We ran r2SCAN+D4 on D03 Mn3Si and found that its unit-cell edge length a is 5.628 angstrom. Experiment gives it a = 5.722 Å (BiF3 type, superstructure cell).
When bixbyite-type Tm2S3 is calculated with r2SCAN+D4, the atomic volume is 24.1 Å3/atom. As measured, it has a volume of 24.35 Å³/atom (diffraction).